2H-WSe₂ (shear strain of +2.25% between the [11̄00] and [112̄0] directions) was studied in PBEsol (remark: doubtful), where its average electron effective mass equals 0.50 m_0.
Within HSEsol, AgAlSe₂ (No. 115) (-3% biaxial strain parallel to (001)) is found to have a calculated smallest direct gap of 1.805 eV and a median photon energy of the optical transitions of 6.434 eV. When unstrained AgAlSe2 (I-42d) is measured, the band gap is 2.55 eV.
Within SevenNet-l3i5 (machine-learned potential), VPb₂ (No. 70) (remark: without LO-TO splitting) is found to have a maximum zone-center phonon frequency (no LO-TO splitting) of 214 1/cm.
Within MN12-L, HgF (No. 186) is found to have a calculated energy band gap of 0.00 eV.
MoCo₂Ni (No. 119) was studied in PBEsol+DMFT, where its maximum PM-phase persistent d-shell moment equals 0.463 Bohr magnetons, its largest instantaneous d-shell magnetic moment equals 1.780 Bohr magnetons and its ratio of the quasiparticle effective mass to the band mass equals 1.664.
Ti₃Ru₂Cu (No. 123) (ε_[001] = +2.4%, uniaxial) was studied in r2SCAN, where its mean atomic volume equals 14.6 Å³ per atom.
Within r2SCAN, Cu₂Au₃Sn (No. 65) is found to have a heat of formation of 0.02 eV per atom.
TiNi7 (P-6m2) was studied in r2SCAN (remark: doubtful), where its heat of formation equals -0.15 eV per atom.
CuAl2-type FeGe₂ was studied in SCAN+rVV10, where its mean atomic volume equals 13.8 Å³ per atom.
Within SevenNet-0 (machine-learned potential), AgGaSO (Pc) (P1 order with 50% unlike pairs) is found to have a shear modulus (VRH average) of 18.19 GPa, a Hill Young's modulus EH of 49.31 GPa, a max. Γ phonon freq. (computed cell) of 614.0 1/cm, an energy relative to the I212121 ordering of 2.454 meV atom⁻¹, a Hill-averaged Poisson ratio of 0.355 and a vL (polycrystal) of 3.917 km/s.
Within SevenNet-l3i5 (machine-learned potential), TaCo₄Cu (No. 216) is found to have a heat of formation of -0.11 eV per atom.
Within RPA@r2SCAN, MoPd (Pm-3m) is found to have an energy relative to the Pmma phase of 488.3 meV atom⁻¹.
Within SevenNet-l3i5 (machine-learned potential), Sc₆SnGeO₄ (No. 12) is found to have a heat of formation of -2.04 eV per atom.
sigma-Ta₂Al (No. 136) (ε_[100] = +1%, uniaxial) was studied in optPBE-vdW, where its electronic density of states near the Fermi level (within about 0.4 eV) equals 0.646 states/eV per atom.
LaNiO₂ (No. 166) (lattice fixed to that of GdNiO₂) was studied in PBEsol+SOC, where its calculated energy band gap equals 0.00 eV.
Within optB88-vdW, Pb3Nb2O8 (R-3m) (on the lattice of Ba3Nb2O8) (remark: doubtful) is found to have a directionally averaged hole effective mass (harmonic mean) of 1.570 m_0.
Within SevenNet-l3i5 (machine-learned potential), Co₄Pt₃Ni (No. 71) (remark: without LO-TO splitting) is found to have a maximum zone-center phonon frequency (no LO-TO splitting) of 259 1/cm.
C₁₀H₅F₅Fe (No. 11) (at p = 1 GPa) was studied in rev-vdW-DF2, where its calculated smallest direct gap equals 2.770 eV.
LaAlRu₂O₆ (No. 146) (lattice fixed to that of LaScRu₂O₆) was studied in PBEsol, where its magnetic moment per atom equals 0.20 μ_B/atom.
Within BEEF-vdW, La2Ir5PtCd (Cm) is found to have an electronic density of states near the Fermi level (within about 0.2 eV) of 0.925 states/eV per atom.
Cr4SiC2P (P-6m2) (on the lattice of Nb4SiC2P) was studied in r2SCAN, where its magnetic moment per atom equals 1.32 μ_B/atom.
In₄B₂N₄AsP (No. 8) was studied in PET-OMat-S (machine-learned potential), where its lowest optical phonon frequency at Γ (imaginary shown as negative) equals 76.65 1/cm.
AgInTe2 (Pca21) was studied in PBEsol, where its reflectivity at 589 nm equals 35.52 %, its refractive index at 589 nm equals 3.359, its optical extinction coefficient at a wavelength of 589 nm equals 1.356, its refractive index at 193 nm equals 1.266 and its optical extinction coefficient at a wavelength of 193 nm equals 1.989. Experiment gives AgInTe2 (chalcopyrite, I-42d) a refractive index of 3.4.
Gd₃S₂F₄ (No. 139) (ε = +3% along [001], all other strain components zero) was studied in PET-OMat-S (machine-learned potential), where its strain energy equals 6.030 meV atom⁻¹ and its uniaxial stress (tension positive) equals 3.679 GPa.